First-principles data

Compound & Symmetry & Case & Method & Remark & Result & lab value \\
\hline
orthorhombic VRu$_{2}$ & Immm & - & DFT-HSE06 & - & near-Fermi-level density of states (DOS, window half-width ≈ 0.2 eV) 0.894 states/eV per atom; mean Fermi velocity ⟨v$_{F}$⟩ 4.637 10⁵ m/s & - \\
Cs3CdH5 & I4/mcm & - & DFT-PBEsol & - & wavenumber of the lowest-lying optical phonon at the Brillouin zone centre (negative if imaginary) 27.93 cm-1; average high-frequency dielectric constant 3.506; isotropically averaged refractive index n(λ → ∞) 1.873; optical birefringence (extraordinary minus ordinary) 0.034 & - \\
η-AuSn4 & Ccce & -0.8% biaxial strain in the (001) plane & DFT-PBEsol & - & near-Fermi-level density of states (DOS, window half-width ≈ 0.2 eV) 0.441 states/eV per atom; strain energy E$_{s}$ 0.996 meV per atom; avg. in-plane stress (+ = tension) -0.868 GPa & - \\
CaF2 & P42/mnm & - & PET-OMat-S (machine-learned potential) & - & average κ$_{L}$ at 300 K 10.16 W m⁻¹ K⁻¹; phonon thermal conductivity perpendicular to the c-axis at 300 K 8.431 W m⁻¹ K⁻¹; lattice thermal conductivity in the c direction at 300 K 13.63 W m⁻¹ K⁻¹; direction-averaged lattice contribution to the thermal conductivity at 300 K with every element isotopically pure 10.21 W m⁻¹ K⁻¹ & CaF2 (Fm-3m): thermal conductivity = 9.7 W/(m K) (295 K, two-strip method), thermal conductivity = 9.71 W/(m K) (298 K); CaF2 (fluorite, Fm-3m): thermal conductivity = 9.71 W/(m K) \\
MgAg2SnSe4 & I-42m & - & DFT-PBEsol & - & C44 18.60 GPa; Poisson's ratio from the Hill-averaged bulk and shear moduli 0.386; longitudinal wave velocity of the polycrystalline aggregate 3.620 km/s; S-wave velocity of the polycrystalline material 1.560 km/s; θ$_{D}$ from the mean sound velocity 175.4 K & - \\
Ba2RuInO6 & Fm-3m & - & DFT-HSE06 & not the ground state & lattice parameter a 8.187 Å; D$_{calc}$ 7.099 g/cm³; average nearest-neighbor distance ⟨d$_{NN}$⟩ 2.156 Å; distance from indium to the closest atom in its first coordination shell 2.148 Å; d$_{max}$ from In to its first coordination shell 2.148 Å & - \\
Hg2Cd2SeTe3 & Fmm2 & - & DFT-PBEsol & - & enthalpy of formation -0.28 eV/atom & - \\
monoclinic Cu$_{2}$ZnCdV$_{2}$O$_{8}$ & C2/m & - & DFT-r2SCAN & - & average high-frequency dielectric constant 6.117; isotropically averaged refractive index n(λ → ∞) 2.473 & - \\
hexagonal Hf$_{2}$Nb$_{2}$Al$_{3}$ & P6/mmm & - & DFT-HSE06 & - & theoretical energy band gap 0.00 eV & - \\
GaInAsSb & P3m1 & - & DFT-PBEsol & - & enthalpy of formation -0.14 eV/atom & - \\
trigonal NbTaSi$_{2}$C$_{4}$ & P3m1 & - & optB88-vdW & - & near-Fermi-level density of states (DOS, window half-width ≈ 0.2 eV) 0.397 states/eV per atom & - \\
monoclinic SrCaMgS$_{3}$ & C2/c & - & CAM-B3LYP & - & θ$_{D}$ from the mean sound velocity 412.9 K & - \\
trigonal BaGaSb & P3m1 & - & DFT (LDA) & - & K$_{0}$ 43 GPa & - \\
trigonal Li$_{2}$TiN$_{2}$ & P$\bar{3}$m1 & uniaxial ε_[1$\bar{1}$00] = +2.4%, ε$_{⊥}$ = 0 & LDA+U & - & static k value 55.2 & - \\
monoclinic Al$_{3}$Te$_{2}$Se & C2/m & - & DFT-r2SCAN & - & V/N 23.4 Å³ per atom & - \\
tetragonal ZnSnBi$_{2}$ & I$\bar{4}$2d & uniaxial [001] strain of +1.5% & DFT-r2SCAN & - & lattice parameter a 6.470 Å; cell length c 13.32 Å; D$_{calc}$ 7.171 g/cm³; average nearest-neighbor distance ⟨d$_{NN}$⟩ 2.782 Å; distance from zinc to the closest atom in its first coordination shell 2.730 Å; d$_{max}$ from Zn to its first coordination shell 2.730 Å & - \\